Calculated properties

orthorhombic barium chloride (space group Pnma)
functional: PBE+D3(BJ)
volume per atom: 29.0 Å3/atom
measured: volume = 29.24 Å³/atom (diffraction)

RbNb2O5 (space group Cmmm)
functional: PBEsol
volume per atom: 12.6 Å3/atom